DFT results

formula & symmetry & case & method & remark & V/N [Å³/atom] & lab value \\
\hline
cubic potassium hexahydridosilicate (K$_2$SiH$_6$) & Fm$\bar{3}$m & - & LDA & - & 11.7 & - \\
trigonal GaSbSSe$_2$ & P3m1 & - & r²SCAN+D3(BJ) & - & 23.4 & - \\
tetragonal AgCuGa$_2$Se$_4$ (silver copper gallium selenide) & I$\bar{4}$ & under 6 GPa & HISS & - & 21.5 & - \\
rhombohedral Ge$_5$SSe$_3$Te & R3m & - & LDA & doubtful: it relaxed to a cell whose proportions differ from the given one's by over 8% & 22.3 & - \\
wurtzite beryllium oxide & P6$_3$mc & under 4 GPa & GGA-PBEsol & - & 6.8 & BeO (P63mc) at ambient pressure: volume = 6.90 Å³/atom (diffraction) \\
rhombohedral WRb$_3$O$_3$F$_3$ & R3 & - & GGA-PBEsol & - & 18.9 & - \\
monoclinic GaB$_3$AsBi$_3$ & Cm & - & HSE06 & - & 20.8 & - \\
trigonal InSnSb (indium tin antimonide) & P3m1 & - & r²SCAN & - & 29.5 & - \\
tetragonal LaPdPb$_2$Si (lanthanum palladium lead silicide) & I4mm & - & r²SCAN+rVV10+SOC & - & 24.2 & - \\
trigonal LiRbTeF$_6$ & P312 & - & WC & - & 17.7 & - \\
tetragonal CoPtSi$_4$ (cobalt platinum silicide) & P4/mmm & - & r²SCAN-L & - & 14.3 & - \\
tetragonal Ga$_4$P$_2$BiSb & P$\bar{4}$m2 & - & r²SCAN & - & 24.9 & - \\
tetragonal intermetallic VCu$_3$ & P4/mmm & - & HSE06 & - & 12.2 & - \\
YCuTeS & Cm & - & BLYP & - & 26.2 & - \\
rhombohedral vanadium aluminum carbide (V$_2$AlC) & R$\bar{3}$m & - & HSE06 & - & 11.9 & - \\
tetragonal Al$_2$GaBN$_4$ & I$\bar{4}$2m & under 6 GPa & r²SCAN & - & 9.1 & - \\
trigonal NaRhS$_2$ (sodium rhodium sulfide) & P$\bar{3}$m1 & - & r²SCAN & - & 17.8 & - \\
monoclinic Ag$_2$YLaSr$_2$Se$_6$ & Cm & - & SevenNet-l3i5 (machine-learned potential) & - & 27.5 & - \\
trigonal Pt$_3$S$_4$Se$_2$ & P3m1 & - & rev-vdW-DF2 & - & 19.2 & - \\
monoclinic SrSnAs (strontium tin arsenide) & P2$_1$/m & - & HSE06 & - & 29.3 & - \\
Mg3BN3 & P63/mmc & - & WC & - & 12.6 & volume = 12.46 Å³/atom (diffraction) \\
orthorhombic Cu$_2$AgPS$_4$ & Pmn2$_1$ & +1.6% [010] uniaxial strain & BEEF-vdW & - & 19.5 & - \\
cubic intermetallic TiNi$_2$ & Fd$\bar{3}$m & +1.6% [001] uniaxial strain & EAM (force field) & - & 12.9 & - \\
MgAuAs & P63mc & - & MS-B86bl & - & 19.3 & - \\